| Compound | Symmetry | System | Functional | Remark | Volume [Å³ per atom] | experiment |
|---|---|---|---|---|---|---|
| Ag3RbTe2 | No. 164 | - | PBEsol | - | 34.3 | Ag3RbTe2 (C2/m): volume 28.47 Å³/atom (diffraction) |
| Rb2Na2ThO4 | C2/m | - | r²SCAN+D4 | - | 19.4 | - |
| In3CuSb2Te2 | No. 115 | -3% axial strain in the [100] direction | BEEF-vdW | - | 34.4 | - |
| BiYK2Se2S2 | No. 10 | - | r2SCAN | - | 28.3 | - |
| SrCsH2F | No. 123 | - | r2SCAN | - | 22.4 | - |
| AuAgAs2O4 | No. 6 | - | optB88-vdW | - | 14.6 | - |
| Zn3Ni2Sr | No. 191 | - | BLYP | - | 17.6 | - |
| InGaAsBi | No. 156 | - | r²SCAN+SOC | - | 30.3 | - |
| B7N6P | No. 160 | - | HSE06 | - | 6.5 | - |
| YPb2 | Cmcm | -0.75% biaxial strain in the (100) plane | PBEsol | - | 27.3 | unstrained YPb2 (Cmcm): volume 27.77 Å³/atom (diffraction) |
| W2N | P63/mmc | +3% biaxial strain in the (10-10) plane | LDA | - | 12.2 | - |
| CrSrGe | No. 129 | - | PBEsol | not the ground state | 22.7 | - |
| Sn2GeSi5 | No. 156 | +1.6% biaxial strain parallel to (0001) | HISS+SOC | - | 24.1 | - |
| Al3BP3As | No. 25 | +0.5% biaxial strain parallel to (001) | PET-OMat-S (machine-learned potential) | - | 19.0 | - |
| KAlO2 | Pna21 | - | HSE06 | - | 14.6 | KAlO2 (Pbca): volume 14.35 Å³/atom (300 K, diffraction) |
| WGe5C6 | No. 21 | - | r2SCAN | - | 12.4 | - |